First-principles data

compound & space group & system & theory & remark & result & experiment \\
\hline
hexagonal UPtSn & P-62m & under uniaxial strain of +1% in the [1-100] direction & DFT-HSE06 & - & density of states within about 0.2 eV of the Fermi energy 0.375 states/eV per atom; spin polarization near EF 62.99 %; max. atomic spin moment ms 2.630 μ_B & - \\
AgGaTe2 & P-4m2 & - & optB86b-vdW & - & elastic stiffness c44 19.88 GPa; νH 0.358; longitudinal wave speed cL in a polycrystal 3.310 km/s; polycrystalline transverse sound velocity 1.555 km/s; Debye characteristic temperature from elastic data 166.3 K & AgGaTe2 (I-42d): longitudinal speed of sound = 2.99 km/s; AgGaTe2 (chalcopyrite, I-42d): Debye temperature = 212 K \\
hexagonal CaAuSb & P6_3mc & - & DFT-r2SCAN & doubtful: the average over energy may be far from the value at the Fermi level itself, and can even change the other way & density of states within about 0.2 eV of the Fermi energy 0.052 states/eV per atom & - \\
orthorhombic Ag2CdSiTe4 & Ama2 & - & optPBE-vdW & doubtful: it includes the strain energy of another functional's geometry & energy per atom referenced to the I-42m atomic arrangement 83.74 meV atom⁻¹ & - \\
monoclinic Pb4SSeTe2 & C2 & - & DFT-r2SCAN & doubtful: the cells may differ in a second way, such as a distortion that only some of them made, so their differences needn't come from the stated change & energy per atom referenced to the Pmmm atomic arrangement -26.83 meV atom⁻¹ & - \\
VMoNbS6 & Cm & - & rev-vdW-DF2 & - & a-axis length 16.70 Å; lattice parameter b 3.219 Å; c 6.246 Å; calculated density 4.483 g/cm3; mean NN distance 2.381 Å; cell angle beta (conventional cell) 107.5 degrees & - \\
Ta2Nb3Ti2 & R-3m & on the lattice of Ta2W3Ti2 & AM05 & - & density of states within about 0.2 eV of the Fermi energy 1.592 states/eV per atom & - \\
tetragonal AuPdSn4 & I-4m2 & - & DFT-PBEsol & - & formation energy from the elements -0.2 eV/atom & - \\
monoclinic Li2N2C2SO & Pm & - & rev-vdW-DF2 & doubtful & mh* (harmonic average over directions) 1.032 m_0 & - \\
YCoGa5 & P4/mmm & - & DFT (LDA) & - & density of states within about 0.2 eV of the Fermi energy 0.258 states/eV per atom & - \\
orthorhombic CrFCl2 & Immm & (001)-plane biaxial strain: +2%, cell clamped out of plane & vdW-DF-C09 & doubtful & average electron effective mass 0.94 m_0 & - \\
NbCo3Ni2 & P4/mmm & - & MACE-MPA-0 (machine-learned potential) & - & mean atomic volume 12 Å³/atom & - \\
CrTe2 & Pnnm & +1% biaxial strain in the (001) plane, other dimensions held & OFR2 & not the ground state & magnetic moment 0.0 μ_B/atom & unstrained CrTe2 (P-3m1): saturation moment per atom = 0.5667 μB \\
tetragonal Sr2CdAl7 & P-4m2 & - & DFT-HSE06 & - & mean atomic volume 23 Å³/atom & - \\
Pb5GeSe3S3 & P4/mmm & - & PET-MAD-S 1.6 (machine-learned potential) & - & elastic stiffness c44 13.48 GPa; νH 0.293; longitudinal wave speed cL in a polycrystal 3.433 km/s; polycrystalline transverse sound velocity 1.858 km/s; Debye characteristic temperature from elastic data 205.3 K & - \\
tetragonal MgHg2ZnTe4 & P-4m2 & same cell size and shape as CdHg2ZnTe4 & r2SCAN+rVV10+SOC & - & calculated min. direct gap 0.516 eV & - \\
Ga5NAs3Bi & R3m & - & BEEF-vdW & - & formation energy from the elements 0.0 eV/atom & - \\
orthorhombic BaSnBi2 & Cmcm & +1% (100) biaxial strain & MACE-MPA-0 (machine-learned potential) & - & mean atomic volume 36 Å³/atom & - \\
monoclinic Pb2Hg2SSe3 & Cm & - & GW (G0W0@r2SCAN) & - & calculated energy gap 0.6 eV & - \\
trigonal Hf2WSi3C6 & P3m1 & - & PET-OMat-S (machine-learned potential) & without LO-TO splitting & highest-frequency Γ mode without LO–TO splitting 812 cm^-1 & - \\
cubic Be2Ge & Fm-3m & - & SevenNet-0 (machine-learned potential) & - & mean atomic volume 13 Å³/atom & - \\
alpha-cristobalite SiO2 & P4_12_12 & - & DFT-HSE06 & - & calculated energy gap 7.3 eV & SiO2 (phase not stated): band gap = 9.0 eV (indirect) \\
triclinic CuMnO2 & P-1 & - & DFT-HSE06 & - & max. atomic spin moment ms 3.758 μ_B & ordered moment = 3.05 μB (triclinic, magnetically ordered, powder, for Mn, earlier neutron diffraction) \\
Sr2LiO2I & R-3m & - & SevenNet-l3i5 (machine-learned potential) & - & bulk elastic modulus 43 GPa & - \\